Compound; Space group; Case; Functional; Result; lab value
CoPdCu; #156; -; MACE-MPA-0 (machine-learned potential); formation energy 0.11 eV/atom; -
w-boron nitride; -; +3% strain along [0001], no Poisson relaxation; non-SCC DFTB (tight binding); calculated smallest direct gap 7.376 eV; BN (hexagonal (h-BN), P63/mmc): smallest direct gap 6.4 eV (film, 300 K, photocurrent spectroscopy)